Simulation summary

L12-ordered Mn<sub>3</sub>Ir; optB88-vdW; lattice parameter along the a axis: 3.679 Å; vs experiment: a = 3.794 Å (γ', ordered Cu3Au type)
C11b MoSi<sub>2</sub>; DFT-HSE06; lattice parameter along the a axis: 3.188 Å; lattice constant c: 7.803 Å; vs experiment: a = 3.206, c = 7.845 Å (α, tetragonal)
Cs3As (P63cm); r2SCAN-L; lattice parameter along the a axis: 10.834 Å; lattice constant c: 11.214 Å; vs experiment: a = 10.783, c = 11.147 Å (single crystal, 293 K, single-crystal X-ray diffraction)
Sr (Fm-3m); vdW-DF2; lattice parameter along the a axis: 6.017 Å; vs experiment: a = 6.09 Å (fcc, 293 K)
chalcopyrite AgGaS2 (I-42d); PBE+D3; lattice parameter along the a axis: 5.712 Å; lattice constant c: 10.428 Å; vs experiment: a = 5.755, c = 10.28 Å (chalcopyrite, 298 K)
FeGa<sub>3</sub> (P4<sub>2</sub>/mnm); AM05; lattice parameter along the a axis: 6.174 Å; lattice constant c: 6.448 Å; vs experiment: a = 6.265, c = 6.559 Å (295 K, X-ray powder diffraction)
AlB2-type VB<sub>2</sub> (P6/mmm); r2SCANh; lattice parameter along the a axis: 2.980 Å; lattice constant c: 2.991 Å; vs experiment: a = 3, c = 3.1 Å (hexagonal)
α-Fe2O3 (R-3c); r2SCAN+rVV10; lattice parameter along the a axis: 4.998 Å; lattice constant c: 13.711 Å; vs experiment: a = 5.033, c = 13.749 Å (rhombohedral)
rock-salt TiN (Fm-3m); r2SCANh; lattice parameter along the a axis: 4.220 Å; vs experiment: a = 4.241 Å (powder)
Cs<sub>2</sub>CO<sub>3</sub> (P2<sub>1</sub>/c); vdW-DF-cx (remark: it relaxed far from the starting structure); lattice parameter along the a axis: 6.051 Å; b-axis lattice constant: 10.053 Å; lattice constant c: 8.206 Å; β: 97.78 °
Nb5Si3 (I4/mcm); HSEsol; lattice parameter along the a axis: 6.517 Å; lattice constant c: 11.793 Å; vs experiment: a = 6.56 Å (α, Cr5B3 type)
monoclinic CuF<sub>2</sub>; BEEF-vdW; lattice parameter along the a axis: 3.523 Å; b-axis lattice constant: 4.648 Å; lattice constant c: 5.409 Å; β: 119.25 °; vs experiment: a = 3.302, b = 4.56, c = 5.352 Å (295 K, powder X-ray diffraction, on the paper's own axes)
zircon-type ScPO<sub>4</sub> (I4<sub>1</sub>/amd); LAK; lattice parameter along the a axis: 6.617 Å; lattice constant c: 5.813 Å; vs experiment: a = 6.571, c = 5.789 Å (xenotime (zircon-type) tetragonal, 300 K, powder XRD)
RbAg2SbS4 (P3221); r2SCAN+D3; lattice parameter along the a axis: 6.617 Å; lattice constant c: 16.616 Å; vs experiment: a = 6.63, c = 16.7 Å (crystal structure determination)
Cr (Im-3m); MS2; lattice parameter along the a axis: 2.895 Å; vs experiment: a = 2.88 Å
HoPt<sub>3</sub> (Pm-3m); DFT (LDA); lattice parameter along the a axis: 4.015 Å; vs experiment: a = 4.058 Å (ordered Cu3Au type)